First-principles data

InGa3Al2P6 in C222, B substituting for Al, 1 in 4 / HSE06 / calculated maximum bandgap in the neighbourhood of the Fermi energy: 1.991 eV / calculated highest occupied to lowest unoccupied eigenvalue gap: 1.991 eV
SnGeS₂Se₂ in #11, 2D sheet, 3 ML / HSE06 / calculated band gap Eg: 1.10 eV
Ag₂SnTiS₄(110) slab in #31, 10.5-Å-thick slab / r2SCAN+D3(BJ) / calculated band gap Eg: 1.57 eV
TiIrAl2, (100) film, about 8 Å thick / r2SCAN / average DOS within approximately ±0.2 eV of the Fermi level: 0.443 states/eV per atom
LaScC(010) slab in #59, 13.7-Å-thick slab / r2SCAN / average nearest-neighbor distance: 2.353 Å / film thickness measured between the outermost atomic centers: 11.79 Å / minimum atomic pair distance r_min: 2.183 Å
Cs₂NaNbOF₅ in #107, neutral sodium self-interstitial (Naᵢ), 30-atom supercell, referenced to the pure elements / HSE06 (remark: doubtful: it includes the strain energy of another functional's geometry) / energy of formation: 1.61 eV
InGaS3 in P61, Ir substituting for In, 1 in 6 / LDA (remark: doubtful: it includes the strain energy of another functional's geometry) / substitution energy E_sub: 1.92 eV
Ca₃NTe in #221, neutral nitrogen self-interstitial (Nᵢ), 40 atoms per supercell / LAK / average DOS within approximately ±0.4 eV of the Fermi level: 0.265 states/eV per atom
CrTi₃C₂N₂ in #99, boron on the carbon site (B_C) (next to 1 Cr and 5 Ti), site fraction 1/8 / r2SCAN (remark: doubtful: it includes the strain energy of another functional's geometry) / substitution energy E_sub: 1.08 eV
NbRh(010) slab in #11, 13.6-Å-thick slab / PBEsol / work function Φ: 4.58 eV
Zr₆Zn₅In(001) slab in #71, 6.5-Å-thick slab / r2SCAN+SOC / average DOS within approximately ±0.2 eV of the Fermi level: 0.954 states/eV per atom
Cd₄Hf₃SnO₁₂ in #2 / PBEsol / CBM effective mass: 0.27 m₀
Hf₃Rh₂NiGa₃ in #157, neutral rhodium vacancy defect (Vac_Rh), 27-atom supercell, referenced to the pure elements / r2SCAN+SOC (remark: doubtful: it includes the strain energy of another functional's geometry) / energy of formation: 2.73 eV
Rb₂AgNbS₄(010) slab in #70, 6.8-Å-thick slab / rev-vdW-DF2 (remark: doubtful: it includes the strain energy of another functional's geometry) / surface energy σ: 0.26 J/m2
Sr4Ir4Ga2SiGe in I4mm / vdW-DF-cx / volume: 22.4 Å3/atom
ordered Cs₀.₅K₀.₅C(010) slab in #62, 11.7-Å-thick slab / optB86b-vdW / calculated min. direct gap: 2.015 eV
MgRh₂Pt in #123, neutral rhodium vacancy defect (Vac_Rh), 32-atom supercell, referenced to the pure elements / r2SCAN / energy of formation: 1.43 eV
Ga2SeS in R3m / MACE-MPA-0+D3(BJ) (machine-learned potential) / volume: 23.5 Å3/atom
Ca4IrO6 in R-3c / r2SCAN / largest local spin magnetic moment μ_spin: 0.508 μB; vs expt.: ordered moment = 0.42 μB (for Ir, taking the moments' arrangement from a calculation, at 4 K, by neutron diffraction, on a powder)
YPtZnAl₂ in #107 / LDA / average DOS within approximately ±0.4 eV of the Fermi level: 0.511 states/eV per atom
Ti3Al in Pm-3n, Ga substituting for Al, 1 in 8 / OFR2 / average DOS within approximately ±0.4 eV of the Fermi level: 1.413 states/eV per atom
BS2 in P2_1/c, monoclinic, Zn-on-B substitution (site 2 of 2), 1 in every 8 substituted / mBEEF / total spin moment per cell: 0.999 μB / largest local spin magnetic moment μ_spin: 0.313 μB
Ti₆NbMoCo₄ in #139 / HSE06 / average DOS within approximately ±0.4 eV of the Fermi level: 0.669 states/eV per atom
ScPdIn₂(110) slab in #12, 9.0-Å-thick slab / PBEsol / work function Φ: 4.02 eV
Mg₂GeO₄ (magnesium orthogermanate) in #70, (001) surface plane, 13.5-Å-thick slab / rev-vdW-DF2 (remark: doubtful: it includes the strain energy of another functional's geometry) / surface energy σ: 1.22 J/m2
CaLa₂Ag₆ in #191, neutral silver self-interstitial (Agᵢ), 27 atoms per supercell / MS0 / average DOS within approximately ±0.4 eV of the Fermi level: 0.609 states/eV per atom
WMoSeTe3 in Pmn21, sheet, 1 layer / r2SCAN+rVV10 / average nearest-neighbor distance: 2.628 Å / thickness excluding van der Waals radii: 3.670 Å / cell parameter a: 3.475 Å / b: 6.021 Å
ZrCd(110) slab in #129, 8.7-Å-thick slab / LDA (remark: doubtful: it includes the strain energy of another functional's geometry) / surface energy σ: 1.53 J/m2
RbLiMoO₄ (rubidium lithium molybdate) in #9, zinc on the lithium site (Zn_Li), site fraction 1/4 / PBEsol / substitution energy E_sub: 3.41 eV
Mg₂Cd₅S₅Se₂ in #8, chlorine on the sulfur site (Cl_S) (site 5 of 5), 10% Cl substitution / HSE06 / calculated maximum bandgap in the neighbourhood of the Fermi energy: 1.940 eV / calculated highest occupied to lowest unoccupied eigenvalue gap: 0.000 eV
Ga₂Al₂TeSe₃ in #156, neutral selenium vacancy defect (Vac_Se) (site 2 of 6), 48 atoms per supercell / r2SCAN+D3(BJ) / mean outward relaxation of the nearest neighbours around the defect: -0.394 Å / largest host-atom relaxation distance: 0.394 Å
Bi₂O₂ClBr, neutral bromine vacancy defect (Vac_Br) in a sheet, -2% in-plane biaxial strain, 24-atom supercell / WC (remark: doubtful: the moment doesn't fit the electron count, so bands are partly filled on this k-mesh) / calculated maximum bandgap in the neighbourhood of the Fermi energy: 2.246 eV / calculated highest occupied to lowest unoccupied eigenvalue gap: 0.000 eV